Calculated properties

Q: What does PET-OMat-S (machine-learned potential) give for the cobalt nickel tantalum silicide CoNiTaSi (space group P4mm, no. 99)?
A: The average volume per atom is 13 Å³ per atom.

Q: What does revPBE give for aluminum nitride (space group Fm$\bar{3}$m, no. 225)?
A: The average volume per atom is 8 Å³ per atom.
When AlN (P63mc) is measured, the volume is 10.43 Å³/atom (diffraction).

Q: What does CHGNet 0.3.0 (machine-learned potential) give for the magnesium aluminum tin oxide MgAl$_2$SnO$_6$ (space group R32, no. 155) (external pressure of 8 GPa)?
A: The average volume per atom is 9 Å³ per atom.

Task: estimate the PBEsol result for cobalt (space group Fm$\bar{3}$m, no. 225) (non-spin-polarized).
Answer: average volume per atom 10 Å³ per atom
In experiments on Co (Fm-3m), the volume is 11.17 Å³/atom (diffraction).

Q: What does PBEsol give for ZrRh (space group Pm-3m)?
A: The average volume per atom is 17 Å³ per atom.
Measurements on it find a volume of 17.24 Å³/atom (diffraction).

Task: estimate the PBEsol result for the strontium zirconium hafnium oxide Sr$_3$ZrHf$_2$O$_9$ (space group P4/mmm, no. 123).
Answer: average volume per atom 14 Å³ per atom

Task: estimate the MACE-MPA-0 (machine-learned potential) result for the magnesium zirconium oxide MgZr$_2$O$_5$ (space group Cmcm, no. 63) (external pressure of 5 GPa).
Answer: average volume per atom 14 Å³ per atom

Q: What does PBE+U give for Pr$_2$GdNSe$_3$ (space group Pnma, no. 62)?
A: The average volume per atom is 26 Å³ per atom.

Q: What does PBE+D3(BJ) give for selenium (space group Pm$\bar{3}$m, no. 221)?
A: The average volume per atom is 22 Å³ per atom.
In experiments on Se (P21/c), the volume is 30.28 Å³/atom (diffraction).

Q: What does PBE+D3(BJ) give for the titanium molybdenum telluride TiMoTe$_4$ (space group P2$_1$/m, no. 11) (+3% biaxial strain parallel to (001))?
A: The average volume per atom is 26 Å³ per atom.

Task: estimate the PBEsol result for TaWCo6 (space group P-6m2).
Answer: average volume per atom 11 Å³ per atom

Q: What does MACE-MPA-0 (machine-learned potential) give for zinc metastannate (space group Cm, no. 8)?
A: The average volume per atom is 13 Å³ per atom.

Q: What does PBE give for intermetallic MoCoCu$_2$ (space group Amm2, no. 38) (uniaxially strained by +3% along [100])?
A: The average volume per atom is 13 Å³ per atom.

Q: What does revPBE give for the barium titanium tantalum oxide Ba$_2$TiTaO$_6$ (space group P4/mmm, no. 123)?
A: The average volume per atom is 14 Å³ per atom.

Task: estimate the PBEsol result for the copper rhodium oxide CuRh$_2$O$_4$ (space group Fd$\bar{3}$m, no. 227) (external pressure of 3 GPa).
Answer: average volume per atom 11 Å³ per atom
When CuRh2O4 (I41/amd) at ambient pressure is measured, the volume is 10.76 Å³/atom (295 K, diffraction).

Task: estimate the WC result for the cobalt nickel silicide Co$_3$NiSi$_4$ (space group R3, no. 146).
Answer: average volume per atom 11 Å³ per atom

Q: What does CHGNet 0.3.0 (machine-learned potential) give for α-molybdenum disilicide?
A: The average volume per atom is 14 Å³ per atom.
When it is measured, the volume is 13.42 Å³/atom (diffraction).

Q: What does PBEsol give for rhodium monotelluride (space group F$\bar{4}$3m, no. 216)?
A: The average volume per atom is 25 Å³ per atom.
In the lab, RhTe (P63/mmc) shows a volume of 19.51 Å³/atom (diffraction).

Q: What does MACE-MPA-0+D3(BJ) (machine-learned potential) give for ordered In$_{0.5}$Ga$_{0.5}$As$_{0.25}$Sb$_{0.75}$ (space group R3m, no. 160)?
A: The average volume per atom is 30 Å³ per atom.

Q: What does PBEsol give for ordered CdS$_{0.4}$Se$_{0.2}$Te$_{0.4}$ (space group R3m, no. 160) (uniaxially strained by -2.25% along [0001])?
A: The average volume per atom is 29 Å³ per atom.

Task: estimate the PBEsol result for ordered Cs$_{0.5}$Rb$_{0.5}$InCl$_3$ (space group F$\bar{4}$3m, no. 216).
Answer: average volume per atom 32 Å³ per atom

Task: estimate the PBEsol result for wurtzite Si$_{0.5}$Ge$_{0.5}$ (space group P6$_3$mc, no. 186).
Answer: average volume per atom 21 Å³ per atom

Task: estimate the MACE-MPA-0 (machine-learned potential) result for Pb2HfZrO6 (space group P4/mmm).
Answer: average volume per atom 15 Å³ per atom

Task: estimate the r²SCAN result for GeScSbSe$_4$ (space group I$\bar{4}$m2, no. 119) (uniaxially strained by +2.4% along [001]).
Answer: average volume per atom 25 Å³ per atom